C22H12S2 (P21), [010]–[100] shear strain: +4.5% by PBEsol+D3 (remark: doubtful: the cells may differ in a second way, such as a distortion that only some of them made, so their differences needn't come from the stated change) -> effective mass of electrons 2.05 m0
PbMgSeTe (P2/m) by PET-MAD-S 1.6 (machine-learned potential) -> cell volume per atom 28 A^3/atom
YCu3P2 (P-3m1) by r²SCAN+rVV10+SOC -> formation enthalpy -0.7 eV per atom
BaYCo4P4 (P4/mmm), at 3 gigapascals by PBEsol -> density of states within about 0.2 eV of the Fermi energy 0.709 states/eV per atom, modulus of rigidity (Hill average) 81.33 GPa, E_VRH 203.6 GPa, elastic modulus C11 267.6 GPa, elastic modulus C12 78.27 GPa, elastic modulus C13 94.22 GPa
cobalt phosphoselenide (P21/c), biaxially strained by -1.2% in the (100) plane by PET-OMat-S (machine-learned potential) -> elastic strain energy 4.829 meV atom⁻¹, average of the two in-plane principal stresses (tension taken as positive) -4.345 GPa
Hf2Fe2Ir2AlGa (P-4m2) by r²SCAN -> computed lowest direct bandgap 0.295 eV
Ba2CuO3 (Immm), -0.8% biaxial strain in the (001) plane by PET-OMAD-S (machine-learned potential) -> cell volume per atom 17 A^3/atom
Rb5CuAs2 (R-3m) by r²SCAN -> computed bandgap energy 0.9 eV
Ge3TeSSe4 (P3m1), lattice fixed to that of Pt3TeSSe4 by HSE06+D3(BJ) -> computed bandgap energy 0.0 eV
rock-salt gallium(III) arsenide (Fm-3m) by PBEsol -> density of states within about 0.2 eV of the Fermi energy 0.536 states/eV per atom, ⟨vF⟩ 9.535 10⁵ m/s
HgZnSeTe (Pmn21), [100] axis strained uniaxially by -0.5% by Stillinger-Weber (force field) -> cell volume per atom 28 A^3/atom
A-gadolinia by PBEsol -> cell volume per atom 14 A^3/atom; vs experiment: Gd2O3 (Ia-3): volume 15.70 Å³/atom (diffraction)
Y2C3N6 (C2/m) by SCAN (remark: doubtful: it includes the strain energy of another functional's geometry) -> formation enthalpy -1.0 eV per atom
Sc4SSeTe4 (Cm) by r²SCAN+D3(BJ) -> ρ_calc 4.839 g cm⁻³, mean nearest-neighbor separation 2.742 angstrom, cell length a 19.80 angstrom, b-axis lattice constant 4.019 angstrom, c-axis length 6.958 angstrom, β angle of the conventional unit cell 96.75 °
Pb5S2SeTe2 (I4mm), at 4 gigapascals by PET-OMAD-S (machine-learned potential) -> cell volume per atom 27 A^3/atom
IrAgNi2Al4 (R-3m) by PBEsol -> density of states within about 0.2 eV of the Fermi energy 0.346 states/eV per atom, modulus of rigidity (Hill average) 62.01 GPa, E_VRH 165.8 GPa, elastic modulus C11 282.0 GPa, elastic modulus C12 128.2 GPa, elastic modulus C13 104.8 GPa